Co2Fe3 (Fmmm), under biaxial strain of +1.5% in the (001) plane by GGA-PBEsol -> cell parameter a 2.825 Å, cell length b 4.004 Å, lattice parameter c 19.55 Å, calculated density 8.568 g/cm3, mean nearest-neighbor separation 2.404 Å, shortest bond length from Co to its first coordination sphere 2.398 Å
Tl2Pd5CoB2 (P4/mbm) by GGA-PBE -> cell parameter a 10.04 Å, lattice parameter c 2.984 Å
NbTiSr2O6 (P4/mmm) by GGA-PBE -> cell parameter a 4.003 Å, lattice parameter c 7.996 Å, calculated density 5.341 g/cm3, mean nearest-neighbor separation 2.145 Å, shortest bond length from Nb to its first coordination sphere 2.001 Å, maximum distance from Nb to its first-shell neighbors 2.012 Å
Ga2InP3 (P3m1), -1% axial strain in the [0001] direction by GGA-PBEsol -> cell parameter a 3.957 Å, lattice parameter c 9.618 Å, calculated density 4.420 g/cm3, mean nearest-neighbor separation 2.374 Å, shortest bond length from In to its first coordination sphere 2.476 Å, maximum distance from In to its first-shell neighbors 2.526 Å
SnSi3CGe3 (Cm), +1% uniaxial strain along [100] by GGA-PBEsol -> cell parameter a 7.739 Å, cell length b 7.597 Å, lattice parameter c 6.487 Å, calculated density 4.635 g/cm3, mean nearest-neighbor separation 2.141 Å, shortest bond length from Sn to its first coordination sphere 2.257 Å
Hf3SSe5 (R3), under biaxial strain of +0.5% in the (0001) plane by r2SCAN+D3(BJ) -> cell parameter a 6.479 Å, lattice parameter c 18.45 Å, calculated density 7.147 g/cm3, mean nearest-neighbor separation 2.607 Å, shortest bond length from S to its first coordination sphere 2.537 Å, maximum distance from S to its first-shell neighbors 2.537 Å
NiPdCoMn (Pmmm), under biaxial strain of -1% in the (001) plane by GGA-PBEsol -> cell parameter a 3.565 Å, cell length b 3.580 Å, lattice parameter c 3.710 Å, calculated density 9.783 g/cm3, mean nearest-neighbor separation 2.526 Å, shortest bond length from Co to its first coordination sphere 2.526 Å
ordered Sn0.25Si0.75C (P-43m), +0.8% axial strain in the [111] direction by LDA -> cell parameter a 4.501 Å, calculated density 4.573 g/cm3, mean nearest-neighbor separation 1.927 Å, shortest bond length from Sn to its first coordination sphere 2.091 Å, maximum distance from Sn to its first-shell neighbors 2.097 Å, mean transverse normal strain -0.106 %
HfO2 (P4_2/nmc), under biaxial strain of -3% in the (001) plane by GGA-PBEsol -> cell parameter a 3.446 Å, lattice parameter c 5.210 Å, calculated density 11.30 g/cm3, mean nearest-neighbor separation 2.027 Å, shortest bond length from O to its first coordination sphere 2.027 Å, maximum distance from O to its first-shell neighbors 2.027 Å [expt.: unstrained HfO2 (tetragonal, P42/nmc): density = 10 g/cm³]
cubic GeTe (Fm-3m) by GGA-PBEsol -> cell parameter a 5.904 Å, calculated density 6.463 g/cm3, mean nearest-neighbor separation 2.952 Å [expt.: a = 6.02 Å (cubic), density = 6.14 g/cm³ (halite)]
InCa2 (Pnma) by GGA-PBEsol -> cell parameter a 7.084 Å, cell length b 5.311 Å, lattice parameter c 9.828 Å, calculated density 3.502 g/cm3, mean nearest-neighbor separation 3.243 Å, shortest bond length from Ca to its first coordination sphere 3.192 Å [expt.: a = 7.275, b = 5.371, c = 9.99 Å (diffraction, on the paper's own axes)]
BaSnF4 (P4/nmm), +1% uniaxial strain along [110] by PBE+D3(BJ) -> cell parameter a 4.415 Å, lattice parameter c 10.83 Å, calculated density 5.223 g/cm3, mean nearest-neighbor separation 2.344 Å, shortest bond length from F to its first coordination sphere 2.093 Å, maximum distance from F to its first-shell neighbors 2.641 Å [expt.: unstrained BaSnF4 (tetragonal, P4/nmm): a = 4.356, c = 11.289 Å, density = 5.15 g/cm³ (X-ray density)]
CsCl-type OsHf by GGA-PBE -> cell parameter a 3.254 Å, calculated density 17.76 g/cm3, mean nearest-neighbor separation 2.818 Å, shortest bond length from Os to its first coordination sphere 2.818 Å, maximum distance from Os to its first-shell neighbors 2.818 Å [expt.: a = 3.239 Å (diffraction)]
Ni2Eu2Lu2C5 (Pmm2) by PBE+U -> cell parameter a 3.573 Å, cell length b 12.61 Å, lattice parameter c 3.707 Å
W3GeSi5 (Fmm2), under biaxial strain of +1.5% in the (001) plane by GGA-PBEsol -> cell parameter a 4.624 Å, cell length b 13.87 Å, lattice parameter c 7.833 Å, calculated density 10.11 g/cm3, mean nearest-neighbor separation 2.589 Å, shortest bond length from Ge to its first coordination sphere 2.594 Å
TiZr2HfO8 (Cmmm) by GGA-PBE -> cell parameter a 6.812 Å, cell length b 6.842 Å, lattice parameter c 6.372 Å, calculated density 6.002 g/cm3, mean nearest-neighbor separation 2.036 Å, shortest bond length from Zr to its first coordination sphere 2.097 Å